DFT results

We ran r²SCAN on Tl2Cr9MoS16 in No. 2 and found that its maximum atomic magnetic moment μ_max is 2.72 μB and its saturation magnetisation μ_0M_s is 0.00 T. We ran r²SCAN on Mn4As2S in Pmmn and found that its volume per atom is 21 Å^3/atom. When CuRhSe4 in No. 14 is calculated with r²SCAN, the volume per atom is 19 Å^3/atom. When Na3AsF6 in No. 39 is calculated with r²SCAN, the density is 3.02 g cm⁻³, the E_compound − E_competing phases is 29 meV/atom and the cohesion energy is 3.80 eV atom⁻¹. We ran PBEsol on MgFe2P2 in Pbcm and found that its density is 5.56 g cm⁻³ and its N(EF) is 0.50 per eV per atom. When Ho2CoPa4O14 in No. 12 is calculated with r²SCAN+U, the formation energy from the elements is -3.8 eV atom⁻¹. We ran r²SCAN on Ni9Bi in No. 139 (remark: the magnetic order is undecided) and found that its total magnetic moment per atom is 0.6 Bohr magnetons per atom. We ran r²SCAN+U on Na2CoGeO4 in No. 31 and found that its volume per atom is 13 Å^3/atom. When Na2CoGeO4 (Pc) is measured, the volume is 13.38 Å³/atom (diffraction). When Ho(OH)3 in No. 146 is calculated with HSE06 (remark: 4f levels left out), the calculated smallest direct band-gap energy Eg,dir is 5.81 eV. When PbNi(SeO3)2 in No. 36 is calculated with r²SCAN+U, the density is 5.94 g cm⁻³ and the E_compound − E_competing phases is -12 meV/atom. In experiments on PbNi(SeO3)2 (α, orthorhombic), the density is 6.337 g/cm³ (single crystal, calculated from X-ray cell). We ran r²SCAN on Th2Ti2Fe15 in No. 166 and found that its density is 8.42 g cm⁻³, its E_compound − E_competing phases is 34 meV/atom, its cohesion energy is 4.84 eV atom⁻¹ and its N(EF) is 0.70 per eV per atom. When CaY2O4 in No. 63 is calculated with r²SCAN, the calculated smallest direct band-gap energy Eg,dir is 3.81 eV. When CsTcBr3 in No. 194 is calculated with r²SCAN+rVV10 (remark: the magnetic order is undecided), the total magnetic moment per atom is 0.0 Bohr magnetons per atom. When AuAlTe2 in No. 72 is calculated with r²SCAN+rVV10, the volume per atom is 29 Å^3/atom. When Fe2VS4 in Cc is calculated with a test of r²SCAN+rVV10's magnetic order (no splitting calculated), the average altermagnetic spin splitting (HSE06) is 0.000 eV. We ran r²SCAN on W2Fe3Si in No. 194 and found that its bulk modulus B0 is 238 GPa. We ran r²SCAN on CsRh4Zn2As2 in No. 123 and found that its density is 7.87 g cm⁻³, its cohesion energy is 3.98 eV atom⁻¹ and its N(EF) is 0.332 per eV per atom. We ran r²SCAN on Cr5ReSi2 in P-4m2 and found that its total magnetic moment per atom is 0.0 Bohr magnetons per atom. We ran r²SCAN+U on cubic MnZrF6 in No. 225 and found that its formation energy from the elements is -3.6 eV atom⁻¹. When Cs2AgScF6 in Fm-3m is calculated with r²SCAN, the volume per atom is 18 Å^3/atom. We ran an estimate of Eu²⁺'s light (r²SCAN+U ΔSCF and a learned potential's force constants) on Sr2Lu6O11 in No. 1 and found that its estimated Eu²⁺ Stokes shift is 0.35 eV and its estimated FWHM of the Eu²⁺ emission band at 300 K is 239 meV. We ran r²SCAN+rVV10 on Cs9Mn2Te4Cl5 in No. 139 and found that its density is 3.81 g cm⁻³, its E_compound − E_competing phases is 54 meV/atom and its cohesion energy is 3.20 eV atom⁻¹. When RbFe2Cl2F5 in No. 139 is calculated with r²SCAN, the formation energy from the elements is -2.3 eV atom⁻¹. We ran r²SCAN on ScNiP in No. 189 and found that its density is 5.37 g cm⁻³, its cohesion energy is 5.25 eV atom⁻¹ and its N(EF) is 0.32 per eV per atom. When CoMnSe2 in P-3m1 is calculated with r²SCAN+rVV10, the maximum atomic magnetic moment μ_max is 4.24 μB, the saturation magnetisation μ_0M_s is 0.32 T and the energy advantage of parallel spin alignment over the best alternative arrangement is -23 meV per magnetic atom. When TaRhPt2 in No. 63 is calculated with r²SCAN, the total magnetic moment per atom is 0.0 Bohr magnetons per atom. We ran r²SCAN on danburite (CaSi2B2O8) and found that its total magnetic moment per atom is 0.0 Bohr magnetons per atom. We ran r²SCAN on ScBO3 in R32 and found that its bulk modulus B0 is 170 GPa. Experimentally, ScBO3 (R-3c) has a bulk modulus of 166 GPa (synchrotron powder XRD in a diamond anvil cell at room temperature). We ran r²SCAN on Fe4Mo7N12 in No. 1 and found that its density is 7.62 g cm⁻³, its cohesion energy is 5.48 eV atom⁻¹ and its N(EF) is 0.075 per eV per atom. When TlFeO2 in No. 146 is calculated with r²SCAN+U, the total magnetic moment per atom is 0.0 Bohr magnetons per atom. We ran r²SCAN on cubic Pb2MgTeO6 and found that its r2SCAN electronic dielectric constant is 5.12. We ran r²SCAN on NdSb in Fm-3m (remark: 4f moments left out) and found that its total magnetic moment per atom is 0.0 Bohr magnetons per atom. As measured, it has a saturation moment per atom of 1.405 μB (single crystal, in a saturating field, 1.8 K, high-field magnetization).